Calculated properties

With r²SCAN+rVV10, we obtain for orthorhombic ZrTe5 in Cmcm, #63 an a-axis length of 4.014 Å, a b of 14.80 Å, a c-axis length of 13.77 Å, a crystal density of 5.922 g/cm³, a mean nearest-neighbour (NN) spacing of 2.888 Å and an average distance d_avg from Zr to the 8 nearest atoms of 2.980 Å. Experimentally, it has a = 3.96, b = 14.5, c = 13.78 Å (powder X-ray diffraction, on the paper's own axes) and a density of 6.079 g/cm³ (298 K, pycnometry).

With DFT-r2SCAN, we obtain for cubic Ti2MoCu in Fm-3m, #225 an a-axis length of 6.197 Å.

With DFT-HSE06, we obtain for orthorhombic InGa4AsSb4 in Imm2, #44 an a-axis length of 4.348 Å, a b of 21.62 Å, a c-axis length of 6.126 Å, a crystal density of 5.513 g/cm³, a mean nearest-neighbour (NN) spacing of 2.600 Å and a smallest interatomic separation of 2.476 Å.

Calculations on Ir substituting for Sn in alpha-PbO2-type SnO2 in Pbcn (1 in 8) with DFT-r2SCAN yield an a-axis length of 4.680 Å, a b of 5.722 Å, a c-axis length of 5.264 Å, an average distance from the dopant site to its 6 nearest neighbors of 2.015 Å and a relative change in mean atomic volume of -0.980 %.

Calculations on rhombohedral Al4C3 in R-3m with DFT-HSE06 yield an a-axis length of 3.332 Å and a c-axis length of 24.93 Å. In experiments on Al4C3 (R-3m), a = 3.338, c = 25.117 Å (D7_1).

With DFT-r2SCAN, we obtain for a lead atom occupying a gallium lattice site in tetragonal Mg2Rh5GaB2 in P4/mbm, #127 (substituted fraction x = 1/4) an a-axis length of 9.417 Å, a c-axis length of 2.926 Å, an average distance from the dopant site to its 8 nearest neighbors of 2.669 Å and a relative change in mean atomic volume of 2.319 %.

Calculations on a silver atom occupying a copper lattice site in tetragonal Cu2InAlTe4 in I-42m, #121 (Ag doping level: 6.25%) with DFT-HSE06 yield an a-axis length of 6.153 Å, a c-axis length of 12.36 Å, an average distance from the dopant site to its 4 nearest neighbors of 2.760 Å and a relative change in mean atomic volume of 0.686 %.

With DFT-r2SCAN, we obtain for Hf2Sn2S5Te3 in Cm an a-axis length of 13.70 Å, a b of 7.402 Å and a c-axis length of 7.831 Å.

With DFT-r2SCAN, we obtain for O substituting for N (site 3 of 5) in Hf3Zr3CN5 in Pmm2 (1 in 10) an a-axis length of 3.238 Å, a b of 4.571 Å, a c-axis length of 9.725 Å, an average distance from the dopant site to its 6 nearest neighbors of 2.365 Å and a relative change in mean atomic volume of 0.094 %.

Calculations on chalcopyrite CuAlS2 with DFT-r2SCAN yield an a-axis length of 5.296 Å and a c-axis length of 10.47 Å. Measurements on it find a = 5.312, c = 10.42 Å (chalcopyrite).

Calculations on Cl substituting for F (next to 6 K) in FrK2F3 in P-3m1 (16.7% Cl) with DFT-HSE06 yield an a-axis length of 4.098 Å, a c-axis length of 10.16 Å, an average distance from the dopant site to its 6 nearest neighbors of 3.082 Å and a relative change in mean atomic volume of 8.684 %.

With DFT-r2SCAN, we obtain for a chromium atom occupying a vanadium lattice site in tetragonal Nb7V in I4/mmm, #139 (substituted fraction x = 1/4) an a-axis length of 4.616 Å, a c-axis length of 13.06 Å, an average distance from the dopant site to its 8 nearest neighbors of 2.775 Å and a relative change in mean atomic volume of -0.404 %.